Simulation summary

beta-antimony telluride by DFT-r2SCAN (remark: doubtful: it includes the strain energy of another functional's geometry) → enthalpy of formation -0.1 eV atom⁻¹ [measured: Sb2Te3 (rhombohedral, R-3m): formation enthalpy -56.5 kJ/mol, or -0.117 eV/atom (298 K)]
cubic perovskite barium ruthenate by DFT-PBEsol → total magnetic moment per atom 0.2 Bohr magnetons per atom [measured: saturation moment per atom 0.16 μB (3C cubic perovskite)]
LiSbTe₂ [R3̄m] by PBE+D3 → modulus of rigidity (Hill average) 23.15 GPa, polycrystalline Young's modulus (Hill) 57.61 GPa, elastic tensor component C11 74.86 GPa, elastic tensor component C12 21.20 GPa, elastic tensor component C13 22.22 GPa
NbTaLiRbO₆ [R3m] by HSE06@PBE → computed energy gap 4.3 eV
AlInO₃ [P6₃/mmc], lattice parameters set to InGaO₃ values by DFT-r2SCAN → computed energy gap 2.6 eV
AlScLa₂O₆ [P4/mmm] by DFT-PBE → computed minimum direct band gap 2.957 eV
Mn₂Mg₂As [Fmm2] by DFT-PBE → average volume per atom 18 Å³/atom
1T-MnLi₂O₂ by SevenNet-l3i5 (machine-learned potential) → lowest q = 0 optical phonon frequency ν_opt (minus sign if imaginary) 192.7 cm^-1
CuSnO₂ [P4mm] by r2SCAN+D3(BJ) → average volume per atom 16 Å³/atom
L12 InAg₃, (110)-plane biaxial strain: +0.5% by DFT-PBEsol → mass density 10.22 g/cm^3, mean NN distance 2.913 Å, shortest Ag–neighbor distance in the first coordination shell 2.913 Å, longest Ag bond length in the first coordination shell 2.941 Å, lattice strain perpendicular to the (110) planes -0.449 %
Ba₆SiGeO₁₀ [I4̄2m], ε_biax = +1% in the (110) plane, all other strains zero by DFT-r2SCAN → mean NN distance 2.148 Å, shortest Si–neighbor distance in the first coordination shell 1.650 Å, longest Si bond length in the first coordination shell 1.651 Å
Ag₂BaS₂ [P3̄m1], (101̄0)-plane biaxial strain: +3% by DFT-PBE → computed minimum direct band gap 0.805 eV
Zn₃Mg₄O₇ [R3̄m], (0001)-plane biaxial strain: +1.2% by DFT-r2SCAN → average electron effective mass 0.38 m0
Cs2LiIrC6N6 [Fm-3m] by DFT-PBEsol → average volume per atom 19 Å³/atom [measured: volume 19.25 Å³/atom (diffraction)]
WHfLi₂Se₆ [R3] by PET-MAD-S 1.6 (machine-learned potential) → elastic tensor component C11 65.72 GPa, elastic tensor component C12 25.47 GPa, elastic tensor component C13 31.23 GPa, elastic tensor component C33 84.71 GPa, elastic tensor component C44 -5.40 GPa
PdPtNi₂ [C2/m], ε_biax = -3% in the (001) plane, all other strains zero by DFT-PBEsol → total magnetic moment per atom 0.5 Bohr magnetons per atom